DFT results

When TiSe2 [P63mc, no. 186] is calculated with r²SCAN+rVV10, the unscreened Drude plasma energy is 1.54 eV, the lowest bare plasma energy over all polarisations is 0.22 eV, the lowest plasmon energy is 6.97 eV, the threshold photon energy ħω_ib for interband absorption is 0.38 eV, the −ε_1/ε_2 at 633 nm is 0.09 and the solar energy absorption of an opaque layer is 58 %. In experiments on TiSe2 (P-3m1), the plasma energy is 0.992 eV (single crystal, in the basal plane, 300 K, Drude-Lorentz fit to infrared reflectance).